r²SCAN predicts that CoGaF$_6$ (space group R$\bar{3}$, #148) has a D$_{calc}$ of 4.324 g/cc, a mean NN distance of 1.893 Å, a lattice constant a of 4.946 Å, a c of 13.20 Å and an average Co-site bond length (6 nearest neighbors) of 1.913 Å.
HSE06 predicts that Li$_2$MgSnSe$_4$ (space group P2/m, #10) has a calculated energy band gap of 0.58 eV. In experiments on Li2MgSnSe4 (orthorhombic diamond-like, Pmn21), the band gap is 2.62 eV (powder, 300 K, UV-vis-NIR diffuse reflectance).